DFT results

Task: estimate the r²SCAN+rVV10 result for vacancy-compensated Ge-doped Al0.67Sc0.33N in the layered hexagonal phase, kept flat, with 18.8% Ge and 6.25% vacancies per cation site (no applied stress, one SQS realization with cell contents Al20Sc16Ge9N48) (remark: not checked against measurements).
Answer: lattice constant a 3.440 Å and lattice constant c 4.340 Å

Q: What does r2SCAN give for La5Ru3Al2 [I213]?
A: The lattice constant a is 9.953 Å.

Task: estimate the PBEsol result for perovskite-type SrTiO3 incorporating 2 H in the interstices and 1 vacancy on the Sr sublattice per 8 formula units (lowest-energy configuration found, zero stress, space group Pm, pseudocubic axes with a ≤ b ≤ c) (remark: not checked against measurements).
Answer: lattice constant a 3.875 Å, lattice constant b 3.902 Å, lattice constant c 3.913 Å, volume per formula unit 59.16 Å³, mean bond angle at the anions that join octahedra 165.5 degrees and largest deviation of a cell angle from 90° 0.1 degrees

Task: estimate the PBEsol result for wurtzite-type AlN with zinc substituted on 8.33% and silicon on 8.33% of the cation sites ((0001) film, in-plane biaxial strain +3%, a single quasi-random Al40Zn4Si4N48 configuration) (remark: not checked against measurements).
Answer: lattice constant a 3.202 Å and lattice constant c 4.898 Å

Task: estimate the r²SCAN+rVV10 result for the layered Ruddlesden-Popper perovskite Sr5Ti4O13 ((001) film at +0.5% biaxial strain, space group Ccc2, the ideal Ruddlesden-Popper cell's axes a ≤ b) (remark: not checked against measurements; its symmetry isn't settled).
Answer: lattice constant a 3.912 Å, lattice constant b 3.912 Å, lattice constant c 35.764 Å, volume per formula unit 273.69 Å³ and mean bond angle at the anions that join octahedra 177.8 degrees

Q: What does r2SCAN give for a random substitutional Cu0.917Ni0.083 alloy with the fcc structure?
A: The lattice constant a is 3.565 Å, the mean Cu-Cu bond length is 2.523 Å, the mean Cu-Ni bond length is 2.511 Å and the mean Ni-Ni bond length is 2.489 Å.

Task: estimate the r2SCAN result for wurtzite GaN doped with 16.7% B on the cation sites ((0001) film, in-plane biaxial strain +1%, a single quasi-random Ga40B8N48 configuration) (remark: not checked against measurements).
Answer: lattice constant a 3.107 Å and lattice constant c 5.026 Å

Q: What does r2SCAN give for wurtzite Al0.67Sc0.33N doped with 16.7% Ga on the cation sites ((0001) film, in-plane biaxial strain +3%, a single quasi-random Al24Sc16Ga8N48 configuration) (remark: not checked against measurements)?
A: The lattice constant a is 3.371 Å and the lattice constant c is 4.871 Å.

Task: estimate the r2SCAN result for Ta3B4 [Immm, #71] (lattice parameters a < b < c).
Answer: lattice constant a 3.133 Å, lattice constant b 3.285 Å and lattice constant c 14.004 Å
As measured, Ta3B4 (Immm) has a = 3.133 Å (on the paper's own axes).

Task: estimate the HSE06 result for wurtzite Ga0.75Sc0.25N doped with 16.7% Gd on the cation sites (no applied stress, one SQS realization with cell contents Ga28Sc12Gd8N48) (remark: not checked against measurements).
Answer: lattice constant a 3.400 Å and lattice constant c 5.247 Å

Q: What does PBEsol give for oxygen-deficient Al-doped rutile TiO2 (2 Ti-site Al and 1 O vacancy in 16 f.u.) (lowest-energy configuration found, (001) film under -2% biaxial strain, space group Cm, ideal rutile axes with a ≤ b) (remark: not checked against measurements; the rutile cell can't hold a distortion that may lower it)?
A: The lattice constant a is 4.488 Å, the lattice constant b is 4.488 Å, the lattice constant c is 2.972 Å, the volume per formula unit is 29.93 Å³ and the largest deviation of a cell angle from 90° is 1.1 degrees.

Q: What does r²SCAN+rVV10 give for wurtzite-type GaN with zinc substituted on 8.33% and niobium on 4.17% of the cation sites (no applied stress, one SQS realization with cell contents Ga42Zn4Nb2N48) (remark: not checked against measurements)?
A: The lattice constant a is 3.195 Å and the lattice constant c is 5.191 Å.

Q: What does r²SCAN+rVV10 give for rock-salt GaN co-doped with 33.3 at.% Zn and 16.7 at.% Ta (cation basis) (no applied stress, one SQS realization with cell contents Ga24Zn16Ta8N48) (remark: not checked against measurements)?
A: The lattice constant a is 4.302 Å.

Q: What does r²SCAN+rVV10 give for Ca-substituted Ruddlesden-Popper Sr2TiO4 (1 Ca on Sr sites per 4 f.u.) (stress-free, space group Cm, the ideal Ruddlesden-Popper cell's axes a ≤ b) (remark: not checked against measurements)?
A: The lattice constant a is 3.869 Å, the lattice constant b is 3.871 Å, the lattice constant c is 12.466 Å, the volume per formula unit is 93.37 Å³, the mean bond angle at the anions that join octahedra is 178.5 degrees and the largest deviation of a cell angle from 90° is 0.1 degrees.

Task: estimate the LDA result for polar orthorhombic (Pca21) ZrO2 with Ga on 6.25% of the cation sites and compensating vacancies on 1.56% of the O sites ((001) film, in-plane biaxial strain -1%, a single quasi-random Zr30Ga2O63 configuration) (remark: not checked against measurements).
Answer: lattice constant a 5.145 Å, lattice constant b 4.957 Å and lattice constant c 5.062 Å

Q: What does LDA give for rutile-type TiO2 with 4 substitutional Ta and 1 vacancy, both on the Ti sublattice, per 16 formula units (energetically most favorable arrangement found, stress-free (F222), referred to the ideal rutile cell with a ≤ b) (remark: not checked against measurements; the rutile cell can't hold a distortion that may lower it)?
A: The lattice constant a is 4.612 Å, the lattice constant b is 4.612 Å, the lattice constant c is 2.939 Å, the volume per formula unit is 31.25 Å³ and the largest deviation of a cell angle from 90° is 0.5 degrees.